Computed values

| Crystal | Space group | Case | experiment | Theory | Remark | Result |
|---|---|---|---|---|---|---|
| cinnabar-type cadmium(II) telluride | - | - | CdTe (sphalerite, F-43m): density = 5867 kg/m³ | r2SCAN | - | lattice constant a 4.559 Å; lattice constant c 10.48 Å; density 6.337 g/cm³; mean distance to the nearest neighbour 2.871 Å |
| delta-tungsten mononitride | - | - | a = 2.893, c = 2.826 Å (simple hexagonal, 298 K), density = 15940 kg/m³ (hexagonal) | r2SCAN | - | lattice constant a 2.854 Å; lattice constant c 2.906 Å; density 16.03 g/cm³; mean distance to the nearest neighbour 2.197 Å; mean distance from W to its 6 nearest neighbours 2.197 Å |
| Ir₂Ni | P-3m1, #164 | -2% axial strain in the [11-20] direction | - | r2SCAN | - | lattice constant a 2.679 Å; lattice constant c 6.380 Å; density 18.80 g/cm³; mean distance to the nearest neighbour 2.577 Å; shortest distance from Ni to its first shell of neighbours 2.577 Å; longest distance from Ni to its first shell of neighbours 2.679 Å |
| pyrochlore Lu₂V₂O₇ | - | at a pressure of 6 GPa | Lu2V2O7 (Fd-3m) at ambient pressure: a = 9.94 Å (powder XRD) | r2SCAN | - | lattice constant a 9.814 Å; density 7.925 g/cm³; mean distance to the nearest neighbour 1.972 Å; shortest distance from Lu to its first shell of neighbours 2.125 Å; longest distance from Lu to its first shell of neighbours 2.125 Å; change in volume -2.560 % |
| SnCd₃SSe₃ | R3m, #160 | - | - | r2SCAN | - | lattice constant a 4.039 Å; lattice constant c 39.56 Å; density 6.459 g/cm³; mean distance to the nearest neighbour 2.831 Å; shortest distance from S to its first shell of neighbours 2.769 Å; longest distance from S to its first shell of neighbours 2.787 Å |
| Nb₂CN | P6₃/mmc, #194 | - | - | r2SCAN | - | lattice constant a 3.122 Å; lattice constant c 10.62 Å; density 7.843 g/cm³; mean distance to the nearest neighbour 2.219 Å |
| Al₂B₃N₅ | I-4m2, #119 | at a pressure of 2 GPa | - | r2SCAN | - | lattice constant a 2.736 Å; lattice constant c 20.04 Å; density 3.462 g/cm³; mean distance to the nearest neighbour 1.678 Å |
| In₄GaAs₄Sb | I-4m2, #119 | (001)-plane biaxial strain: +0.75% | - | r2SCAN | - | lattice constant a 4.354 Å; lattice constant c 30.36 Å; density 5.486 g/cm³; mean distance to the nearest neighbour 2.631 Å; shortest distance from Ga to its first shell of neighbours 2.535 Å; longest distance from Ga to its first shell of neighbours 2.535 Å |
| Ge2SiC | P-4m2 | at 6 GPa | - | r2SCAN | - | lattice constant a 3.511 Å; lattice constant c 5.076 Å; density 4.919 g/cm³; mean distance to the nearest neighbour 2.114 Å; shortest distance from Si to its first shell of neighbours 2.288 Å; longest distance from Si to its first shell of neighbours 2.288 Å |
| GaAl3Sb4 | P-4m2 | - | - | PBEsol | - | lattice constant a 4.358 Å; lattice constant c 12.28 Å; density 4.539 g/cm³; mean distance to the nearest neighbour 2.664 Å |
| Cr₅Al | P4/mmm, #123 | - | - | r2SCAN | doubtful | lattice constant a 2.981 Å; lattice constant c 8.916 Å; density 6.016 g/cm³; mean distance to the nearest neighbour 2.556 Å |
| Cd4ZnS4Se | R3m | - | - | r2SCAN | - | lattice constant a 4.122 Å; lattice constant c 50.63 Å; density 4.828 g/cm³; mean distance to the nearest neighbour 2.492 Å; shortest distance from Zn to its first shell of neighbours 2.328 Å; longest distance from Zn to its first shell of neighbours 2.499 Å |
| Lu₂CrAuC | P4/mmm, #123 | at a pressure of 4 GPa | - | r2SCAN | - | lattice constant a 4.758 Å; lattice constant c 3.829 Å; density 11.70 g/cm³; mean distance to the nearest neighbour 2.328 Å; mean distance from the Lu site to its 2 nearest neighbours 2.379 Å |
| Mg₂OS | Pmmn, #59 | at a pressure of 6 GPa | - | r2SCAN | - | lattice constant a 3.438 Å; lattice constant b 3.939 Å; lattice constant c 7.715 Å; density 3.073 g/cm³; mean distance to the nearest neighbour 2.110 Å; shortest distance from S to its first shell of neighbours 2.486 Å |
| MgZrPd₂ | I4/mmm, #139 | - | - | r2SCAN | - | lattice constant a 4.608 Å; lattice constant c 6.521 Å; density 7.875 g/cm³; mean distance to the nearest neighbour 2.822 Å; mean distance from Zr to its 8 nearest neighbours 2.822 Å |
| In₃Te₄ | R-3m, #166 | (0001)-plane biaxial strain: -1% | unstrained In3Te4 (hR7, R-3m): a = 4.27, c = 40.9 Å | rVV10 | - | lattice constant a 4.341 Å; lattice constant c 41.36 Å; density 6.308 g/cm³; mean distance to the nearest neighbour 2.995 Å; shortest distance from Te to its first shell of neighbours 2.927 Å; longest distance from Te to its first shell of neighbours 3.273 Å |